We ran AM05 on vacancy-ordered double perovskite cesium chlorostannate (space group #225) and found that its calculated minimum direct energy gap is 2.835 eV. In experiments on it, the optical gap is 4.4 eV (cubic vacancy-ordered perovskite, powder, optical absorption).
We ran GW (G0W0 from PBE) on InGaAlP₃ (space group #44) (biaxial ε_∥ = +3%, (001) plane) and found that its calculated minimum direct energy gap is 1.799 eV.